1. HfO2 [Pca21], (110) surface, 3.6 Å film: HSE06 theoretical bandgap energy 5.63 eV [measured: bulk HfO2 (amorphous): band gap = 5.7 eV (electron energy loss spectroscopy)]
2. Ca-Ir-Zn compound CaIr2Zn4 [I4/mmm, no. 139], (101) slab, slab thickness = 12.3 Å: PBEsol theoretical bandgap energy 0.00 eV
3. Hf-Zr-Ag compound HfZrAg2, (110) thin film, thickness ≈ 7 Å, Lu substituted for the outermost Zr: HSE06 theoretical bandgap energy 0.00 eV
4. Mg2Cd3Te5 [C2], (100) surface, 20.4 Å film: TM theoretical bandgap energy 1.17 eV [measured: Cd0.6Mg0.4Te (alloy, F-43m): band gap = 2.35 eV (film, 5 K)]
5. Sr-Ca-Mg-In compound Sr3CaMgIn3 [R3m, no. 160]: mBEEF theoretical bandgap energy 0.00 eV
6. Mn-Rh-Co compound Mn4RhCo3 [I4/mmm, no. 139], (100) slab, slab thickness = 4.0 Å: r2SCAN+rVV10 theoretical bandgap energy 0.00 eV
7. titanium ruthenium silicide (Ti4Ru5Si) [P4/mmm, no. 123]: r2SCAN theoretical bandgap energy 0.00 eV
8. scandium indium nitride (ScIn2N3) [Immm, no. 71], (010) slab, slab thickness = 9.3 Å: r2SCAN theoretical bandgap energy 1.02 eV
9. ThRh2B2C [I4/mmm, no. 139], (100) slab, slab thickness = 5.8 Å: r2SCAN theoretical bandgap energy 0.00 eV
10. cobalt nickel silicide (CoNiSi2) [P21, no. 4], (100) slab, slab thickness = 13.2 Å: LDA theoretical bandgap energy 0.00 eV
11. cadmium zinc sulfide (Cd2ZnS3) [P63mc, no. 186], (10-10) slab, slab thickness = 10.4 Å: LDA theoretical bandgap energy 1.39 eV
12. indium aluminum antimonide (In2AlSb3) [Imm2, no. 44], (010) slab, slab thickness = 20.3 Å: PBEsol theoretical bandgap energy 0.64 eV